Simulation summary

Task: estimate the r²SCAN result for Sc2Rh5AlB2 (space group P4/mbm).
Answer: total magnetic moment per atom 0.00 μB/atom

Experimentally, Na14Mn2O9 (P-3) has a volume of 14.41 Å³/atom (diffraction).
Q: What does r²SCAN give for sodium manganese oxide (Na$_{14}$Mn$_{2}$O$_{9}$) (space group P-3)?
A: The volume is 14.0 Å³ per atom.

Q: What does r2SCAN+D4 give for ordered CN$_{2}$Te$_{0.5}$S$_{0.5}$ (space group P2$_{1}$)?
A: The total magnetic moment per atom is 0.00 μB/atom.

Q: What does DD-r2SCANH with spin-orbit coupling give for Rb3AlF6 (space group Fm-3m)?
A: The bandgap difference (lowest direct − fundamental, DD-r2SCANH) is 0.00 eV.

Q: What does r2SCAN+rVV10 give for sodium titanium fluoride (NaTiF$_{5}$) (space group P-1)?
A: The modulus of rigidity is 13.8 GPa and the Young's modulus E is 34.2 GPa.

Q: What does r2SCAN+rVV10 give for cesium strontium chloride (CsSr$_{2}$Cl$_{5}$) (space group I4/mcm)?
A: The D$_{calc}$ is 3.41 g/cm³, the E$_{compound}$ − E$_{competing}$ phases is 26 meV atom⁻¹ and the cohesive energy is 4.18 eV per atom.

Task: estimate the PBE result for Ba$_{2}$CaSeO$_{6}$ (space group Fm-3m).
Answer: formation energy per atom -2.14 eV per atom

Task: estimate the r²SCAN result for the Gd-Al compound GdAl$_{3}$ (space group Pm-3m).
Answer: largest atomic magnetic moment 7.19 Bohr magnetons, saturation magnetic polarisation J$_{s}$ 0.00 T, magnitude of the spin polarization at the Fermi level 0.0 % and energy of the lowest non-ferromagnetic order relative to the ferromagnetic state -50 meV per magnetic atom

Q: What does r²SCAN give for Cs3PaO4 (space group Amm2)?
A: The total magnetic moment per atom is 0.00 μB/atom.

Q: What does r2SCAN+U give for lithium chromium fluoride (Li$_{2}$CrF$_{4}$) (space group Immm)?
A: The formation energy per atom is -2.94 eV per atom.

Q: What does HSEsol give for MgPo (magnesium polonide) (space group P4$_{2}$/mnm)?
A: The calculated bandgap is 1.85 eV.

Task: estimate the r²SCAN result for Li2PdGa (space group F-43m).
Answer: calculated bandgap 0.00 eV

Q: What does r2SCAN+U give for sodium manganese fluoride (NaMn$_{2}$F$_{6}$) (space group Fdd2)?
A: The volume is 14.8 Å³ per atom.

Q: What does r²SCAN give for NaFe(CN$_{2}$)$_{2}$ (space group Pnnm)?
A: The D$_{calc}$ is 2.87 g/cm³, the E$_{compound}$ − E$_{competing}$ phases is 48 meV atom⁻¹ and the cohesive energy is 5.19 eV per atom.

Q: What does rev-vdW-DF2 give for TlOH (thallium(I) hydroxide) (space group P2$_{1}$)?
A: The area-normalized exfoliation energy is 14.1 meV/Å², the IP of the freestanding monolayer is 5.48 eV, the total magnetic moment per area of an isolated single layer is 0 μB per nm², the calculated monolayer E$_{g}$,dir − E$_{g}$ is 0.29 eV and the calculated band gap increase from bulk to freestanding monolayer is 1.39 eV.

Task: estimate the r²SCAN result for the Ti-Pb-Bi compound Ti$_{4}$PbBi (space group I4mm).
Answer: largest atomic magnetic moment 0.98 Bohr magnetons, saturation magnetic polarisation J$_{s}$ 0.14 T and magnitude of the spin polarization at the Fermi level 27 %